Computed values

PBE+U run on Ti2La2O7 in Cmc2_1, ε_biax = -2.25% in the (001) plane finished: electron effective mass = 3.44 m0
HSE03 run on CrAsO4 in I-4, cell parameters taken from AlAsO4 finished: net magnetization = 0.50 μB/atom
SevenNet-0 (machine-learned potential) run on Al5NiCo4 in P4/m finished: C44 = 99.41 GPa
GGA-PBE run on PtIrTi2Si4 in Pm finished: mean density of states in a window of roughly ±0.2 eV centred on E_F = 0.447 states/eV per atom
r²SCAN run on ZrNbMo2 in P2/m (remark: doubtful) finished: average Fermi velocity = 4.507 10⁵ m/s
GGA-PBE run on half-Heusler NiTiGe finished: C44 = 93.08 GPa, Hill-averaged Poisson ratio = 0.260, longitudinal wave speed c_L in a polycrystal = 6.253 km s⁻¹, transverse wave speed c_T in a polycrystalline solid = 3.563 km s⁻¹, θ_D^el = 476.5 K
DFT-LDA run on AlIn5P6 in P-4m2 (remark: doubtful: it includes the strain energy of another functional's geometry) finished: formation energy from the elements = -0.28 eV atom⁻¹
PET-OMat-S (machine-learned potential) run on Ga4Ta3Zr3 in Amm2, ε_biax = +0.8% in the (001) plane finished: strain energy = 1.924 meV per atom, average in-plane stress (tensile positive) = 2.066 GPa
DFT-LDA run on beta-AlPt, under biaxial strain of +1.5% in the (001) plane, other dimensions fixed finished: calculated band-gap energy = 0.00 eV [experiment: unstrained AlPt (P213): band gap = 0 eV (a metal, no gap)]
GGA-PBEsol run on NiPtCo2 in C2/m, ε_biax = +2.4% in the (001) plane finished: mean density of states in a window of roughly ±0.2 eV centred on E_F = 1.151 states/eV per atom, average Fermi velocity = 2.898 10⁵ m/s, degree of spin polarisation around E_F = -68.07 %, highest spin magnetic moment among all atomic sites = 1.785 Bohr magnetons, average in-plane stress (tensile positive) = 7.711 GPa
GGA-PBEsol run on ZnMnS2 in Cm, ε_biax = +0.75% in the (001) plane (remark: doubtful) finished: electron effective mass = 1.87 m0
rigid-ion Morse (force field) run on h-MgO, ε_[0001] = +2.25%, uniaxial finished: strain energy = 3.229 meV per atom, uniaxial stress (+ tensile, − compressive) = 3.916 GPa
GGA-PBEsol run on Nb2S5 in I4/mmm, pressurized to 4 GPa finished: mean density of states in a window of roughly ±0.2 eV centred on E_F = 0.404 states/eV per atom
PET-OMAD-S (machine-learned potential) run on ordered YIn0.5Ga0.5O3 in P-6m2, ε_biax = +2% in the (0001) plane finished: cell volume per atom = 13.4 Å^3/atom
DFT-LDA run on Nb2Ti2HfN5 in R3m finished: calculated band-gap energy = 0.00 eV
GGA-PBE run on VHf3O8 in P-4m2 finished: calculated band-gap energy = 0.00 eV